Computed values

At the PBE+D3(BJ) level, CsRbSn2Br6 (cesium rubidium tin bromide) (P4/mmm, #123) (1/1 superlattice) shows a volume of 38.7 Å³ per atom.

According to PBEsol+D3, ordered Hg0.5Zn0.5S (R3m, #160) has a volume of 22.0 Å³ per atom.

As measured, AgLi2Sb (F-43m) has a volume of 17.83 Å³/atom (diffraction). At the PBE level, AgLi2Sb (Fm-3m) (remark: doubtful: the cell's symmetry or starting geometry may have kept it from a lower structure) shows a volume of 17.8 Å³ per atom.

At the SevenNet-0 (machine-learned potential) level, ordered Ga0.5Al0.5Sb (P-4m2, #115) shows a volume of 30.2 Å³ per atom.